Formula & Symmetry & Case & experimental value & Functional & Remark & Result \\
\hline
monoclinic ordered Hf$_{0.75}$Ti$_{0.25}$O$_2$ & No. 10 & 6 GPa & - & r2SCANh & - & calculated bandgap energy 3.7 eV \\
CsCl-type AgZn & - & biaxial ε$_∥$ = -2%, (001) plane & unstrained AgZn (phase not stated): band gap 0 eV (metallic, no gap) & GGA-PBEsol & - & calculated bandgap energy 0.0 eV \\
orthorhombic ordered In$_{0.75}$Al$_{0.125}$Ga$_{0.125}$S & No. 38 & biaxial ε$_∥$ = +1.2%, (010) plane & - & r²SCAN & - & a-axis lattice constant 11.36 Å; lattice parameter b 11.55 Å; unit cell dimension c 6.365 Å; calculated density 4.145 g cm⁻³; mean nearest-neighbor separation 2.477 Å; shortest bond length from Ga to its first coordination sphere 2.288 Å \\
rock-salt TiC & No. 225 & biaxial ε$_∥$ = +2%, (111) plane & - & MEAM (force field) & without LO-TO splitting & highest-frequency Γ mode without LO–TO splitting 696 cm⁻¹ \\
NiCu2Al & F-43m & at 3 GPa & - & PET-MAD-S 1.6 (machine-learned potential) & without LO-TO splitting & highest-frequency Γ mode without LO–TO splitting 328 cm⁻¹ \\
trigonal In$_2$AlN$_3$ & No. 156 & biaxial ε$_∥$ = +2%, (0001) plane & - & mBJ & - & effective mass of electrons 0.17 m0 \\
hexagonal BP & No. 187 & - & BP (adamantine, F-43m): band gap 2.0 eV (300 K) & PBE+D3(BJ) & - & calculated bandgap energy 0.0 eV \\
hexagonal GaN & No. 187 & - & GaN (F-43m): highest zone-centre phonon 552 cm⁻¹ & vdW-DF-C09 & doubtful: it relaxed to a cell whose proportions differ from the given one's by over 8%; without LO-TO splitting & highest-frequency Γ mode without LO–TO splitting 718 cm⁻¹ \\